ordered Ba₀.₅Sr₀.₅TeO₄ (space group R3̄, #148) by HSE06 -> formation enthalpy -1.62 eV atom⁻¹
La2EuCaMg2 (space group I4/mmm) by PBEsol -> formation enthalpy -0.03 eV atom⁻¹
HAlO₂ (space group Cmc2₁, #36) by optPBE-vdW -> formation enthalpy -2.47 eV atom⁻¹; vs measured: formation enthalpy = -995.3 kJ/mol (powder, high-temperature oxide-melt calorimetry)
SrHgAsI (space group R-3m) by LDA (remark: doubtful: it includes the strain energy of another functional's geometry) -> formation enthalpy -1.04 eV atom⁻¹